Calculated properties

When CaHBr [P4/nmm] (biaxially strained by +2% in the (001) plane, cell otherwise fixed) is calculated with revPBE+D3(BJ) (remark: doubtful: it relaxed to a cell whose proportions differ from the given one's by over 8%), the frequency of the lowest Γ-point optical mode (negative values denote imaginary frequencies) is 98.13 cm⁻¹.
We ran DFT (PBEsol) on BaLuO2I [Cmcm] (remark: doubtful; without LO-TO splitting) and found that its ω_max(Γ) is 592 cm⁻¹.
When Sn2HfTiO6 [I4mm] is calculated with r2SCAN meta-GGA, the volume per atom is 13.7 Å³ per atom.
When W₂Al₂BC [Amm2] is calculated with DFT (PBEsol), the density of electronic states g(E) within roughly 0.2 eV on either side of the Fermi level is 0.332 states/eV per atom.
We ran MEAM (force field) on omega-Ti and found that its energy with respect to the hexagonal close-packed structure is 143.6 meV per atom.
We ran DFT (PBE) on LaScO₃ [P3m1] (remark: without LO-TO splitting) and found that its ω_max(Γ) is 566 cm⁻¹.
We ran DFT-LDA on YIn₂N₃ [Immm] (remark: doubtful: the gap is so narrow that the bands may be inverted) and found that its harmonic mean of the directional hole effective masses is 0.452 mₑ.
We ran DFT (PBE) on an ultrathin sheet of HfTaSe₄ (biaxial in-plane strain ε = +1%) and found that its E_vac − EF is 4.88 eV.
We ran rev-vdW-DF2 on PtMoSe₄ [P2/m] and found that its volume per atom is 21.2 Å³ per atom.
We ran DFT (PBEsol) on Mg₄VN₄ [P-43m] (+1.2% (110) biaxial strain) and found that its calculated electronic band gap is 0.00 eV.
Experimentally, unstrained GaN (P63mc) has a highest zone-centre phonon of 692 cm⁻¹ (300 K, inelastic x-ray scattering). When GaN (+1% (0001) biaxial strain) is calculated with GFN1-xTB (tight binding) (remark: without LO-TO splitting), the ω_max(Γ) is 457 cm⁻¹.
We ran rev-vdW-DF2 on Ti3Nb2VN6 [Amm2] and found that its volume per atom is 9.7 Å³ per atom.
When WMoO₅ [Amm2] is calculated with PET-OMat-S (machine-learned potential), the volume per atom is 14.1 Å³ per atom.
We ran DFT-LDA on CoZnAsBr [R3m] and found that its formation energy is -0.14 eV per atom.
We ran PET-OMAD-S (machine-learned potential) on ordered Ga₀.₇₅Al₀.₂₅As [Pmm2] (+2% (100) biaxial strain) and found that its strain energy is 7.593 meV per atom and its average in-plane stress (σxx + σyy)/2 (tensile > 0) is 2.599 GPa.
When CoFePt2Ni4 [Pmmm] (+1.6% biaxial strain in the (001) plane) is calculated with DFT (PBE), the calculated electronic band gap is 0.00 eV.
We ran GW (G0W0@PBE) on HfSiO₄ [Cmmm] and found that its calculated smallest valence-to-conduction band gap at the same k-point is 3.768 eV.
When zinc-blende CdS [F-43m] is calculated with PET-OMat-S (machine-learned potential), the total energy with respect to the R3m structure (form 1) is 0.63 meV per atom.
Measurements on unstrained CaMgC2O6 (R-3) find a volume of 10.71 Å³/atom (diffraction). When dolomite CaMgC₂O₆ (-3.6% (0001) biaxial strain) is calculated with PET-OMAD-S (machine-learned potential), the volume per atom is 10.3 Å³ per atom.
When NbWMo₅ [Fmm2] is calculated with MS2, the density of electronic states g(E) within roughly 0.2 eV on either side of the Fermi level is 0.502 states/eV per atom.
When MgB₂SnO₆ [R-3] is calculated with r2SCAN meta-GGA (remark: doubtful), the harmonic mean of the directional hole effective masses is 2.378 mₑ.
When LaSe [Fm-3m] (in the LaS lattice) is calculated with DFT-LDA, the elastic constant C44 is 10.51 GPa and the Poisson's ratio (Voigt–Reuss–Hill average) is 0.356.
We ran CHGNet 0.3.0+D3(BJ) (machine-learned potential) on ordered AlSe₀.₅S₀.₅ [P-6m2] (+2.4% (0001) biaxial strain) and found that its volume per atom is 22.3 Å³ per atom.
When WMoO6 [P4/n] (-2.25% uniaxial strain along [100]) is calculated with AM05, the calculated smallest valence-to-conduction band gap at the same k-point is 0.832 eV.
We ran DFT (PBEsol) on rutile MgF₂ [P4₂/mnm] (+0.5% (001) biaxial strain) and found that its lattice strain perpendicular to the (001) planes is -0.314 %.
We ran PW91 on GeSi₂O₆ [C222] (at a pressure of 9 GPa) and found that its electron band mass is 0.57 mₑ.
When CdI2-type SnSe₂ (biaxially strained by -1.5% in the (0001) plane, cell otherwise fixed) is calculated with DFT-LDA, the strain energy is 5.302 meV per atom and the average in-plane stress (σxx + σyy)/2 (tensile > 0) is -2.372 GPa.
We ran DFT (PBEsol) on Ga₂AlNAs₂ [P3m1] and found that its density of electronic states g(E) within roughly 0.2 eV on either side of the Fermi level is 0.072 states/eV per atom, its GH is 39.06 GPa, its Hill-averaged Young's modulus is 102.2 GPa, its elastic constant C11 is 134.7 GPa, its elastic constant C12 is 70.05 GPa and its elastic constant C13 is 49.60 GPa.
When CaPbO3 [I4/mcm] is calculated with MACE-MPA-0 (machine-learned potential), the formation energy is -1.80 eV per atom.
When YLaCl₆ [P-6] is calculated with DFT (PBE), the volume per atom is 25.7 Å³ per atom.
When ordered Zr₀.₅Ti₀.₅Pb [Pmma] (+1% axial strain in the [100] direction) is calculated with DFT-LDA, the longest Ti bond length in the first coordination shell is 3.319 Å and the strain averaged over the two transverse directions is -0.390 %.
We ran DFT (PBEsol) on Tl₅Te₃ [I4/mcm] and found that its density of electronic states g(E) within roughly 0.4 eV on either side of the Fermi level is 0.322 states/eV per atom.